formula & space group & case & functional & remark & calculated smallest direct gap [eV] & expt. \\
\hline
Cu$_{2}$S$_{4}$SiSr & I-42m & (100) surface, t$_{film}$ = 15.3 Å & DFT-HSE06 & - & 2.526 & bulk Cu2S4SiSr (P31): smallest direct gap = 3.4 eV (powder, diffuse reflectance) \\
Ca$_{2}$O$_{4}$Zr & Pbam & (100) surface, t$_{film}$ = 11.4 Å & DFT-r2SCAN & - & 3.157 & - \\
GaPt$_{2}$SbTi$_{2}$ & I-42d & - & DFT-HSE06 & - & 1.421 & - \\
Al$_{2}$O$_{6}$PbTi & C2/c & (001) surface, t$_{film}$ = 11.1 Å & DFT-HSE06 & - & 3.983 & - \\
In$_{8}$Mg & I4/mmm & (001) surface, t$_{film}$ = 7.3 Å & DFT-HSE06 & doubtful & 0.464 & - \\
MgHg2S3 & Imm2 & - & DFT (LDA) & - & 0.411 & - \\
O$_{4}$Sc$_{4}$Se$_{4}$Ti & C2/m & (100) surface, t$_{film}$ = 19.7 Å & HSE12s & doubtful & 0.252 & - \\
UPb2TeO8 & P21/c & (001) surface, 11.9 Å film & LDA+U & - & 2.597 & - \\
CaCdPH & P63mc & (11-20) surface, 4.2 Å film & DFT-r2SCAN & - & 2.481 & - \\
Cd$_{2}$Se$_{2}$Te$_{3}$Zn$_{3}$ & Cm & (010) surface, t$_{film}$ = 4.3 Å & N12-SX & - & 3.025 & - \\
CdMg$_{2}$Se$_{2}$Te & Cmc2$_{1}$ & (100) surface, t$_{film}$ = 13.0 Å & DFT-HSE06 & - & 3.089 & - \\
AsIn$_{2}$Sb & Pmc2$_{1}$ & (110) surface, t$_{film}$ = 11.6 Å & HSEsol & - & 1.049 & InAs0.50Sb0.50 (alloy, zinc blende, F-43m): band gap = 0.11 eV (film, 5 K, magneto-infrared transmission) \\
Ga$_{2}$S$_{3}$ (gallium sesquisulfide) & Cmc2$_{1}$ & 2D sheet, N = 2 layers & HSE06+D3 & - & 2.960 & bulk Ga2S3 (Cc): band gap = 3.2 eV \\
SnTe$_{2}$Zn & P6$_{3}$mc & - & TM & - & 0.607 & - \\
YTaO$_{4}$ (yttrium tantalate) & I4$_{1}$md & (110) surface, t$_{film}$ = 9.8 Å & DFT-HSE06 & - & 5.460 & bulk YTaO4 (C2/c): band gap = 5.0 eV (transmittance) \\
GaInSe$_{3}$ & C2/m & 2D sheet, N = 2 layers & r2SCAN+D3(BJ) & - & 1.325 & - \\